Computed values

With DFT (PBEsol), we obtain for ruthenium iron silicide (RuFe3Si4) (R3, #146) (-0.5% equibiaxial strain in (0001)) (remark: without LO-TO splitting) an ω_max(Γ) of 476 cm⁻¹.
With PBE+D3, we obtain for Ba3Sn2 (P43212) (remark: doubtful: it includes the strain energy of another functional's geometry) a formation energy per atom of -0.6 eV atom⁻¹.
Calculations on niobium titanium oxide (NbTiO4) (Cmmm, #65) with DFT (PBE) yield a ρ_calc of 5.004 g/cm3, a nearest-neighbor distance averaged over all atoms of 2.001 Å, a lattice parameter a of 6.678 Å, a unit cell dimension b of 6.818 Å, a c of 2.985 Å and a ⟨d_NN⟩ (Nb site, 6-fold coordination) of 2.040 Å.
With PBE+D3(BJ), we obtain for BiSb3SeTe5 (R3m) (-1.5% uniaxial strain along [001]) a c of 58.28 Å, a ρ_calc of 6.954 g/cm3, a nearest-neighbor distance averaged over all atoms of 3.007 Å, a smallest first-neighbour distance of bismuth of 3.042 Å and a distance from Bi to its farthest first-shell neighbor of 3.243 Å.
Calculations on Y2AlAs3 (P-6m2) with PET-MAD-S 1.6 (machine-learned potential) yield a softest optical mode frequency at q = 0 (negative if unstable) of 45.30 cm⁻¹.
With DFT (PBEsol), we obtain for TiAu (Pmma) (at 9 GPa) a lattice parameter a of 4.545 Å, a unit cell dimension b of 2.783 Å, a c of 4.869 Å, a ρ_calc of 13.20 g/cm3, a nearest-neighbor distance averaged over all atoms of 2.752 Å and a ⟨d_NN⟩ (Au site, 12-fold coordination) of 2.792 Å. As measured, TiAu (orthorhombic Pmma) has a = 4.632, c = 4.886 Å (300 K, x-ray diffraction, on the paper's own axes).
With SevenNet-l3i5 (machine-learned potential), we obtain for hafnium zirconium chromium nitride (HfZrCrN3) (P3m1, #156) (remark: not the ground state) a bulk modulus B_0 of 193 GPa.
Calculations on Zn2VO4 (Imma) with PBE+U yield a formation energy per atom of -2.1 eV atom⁻¹.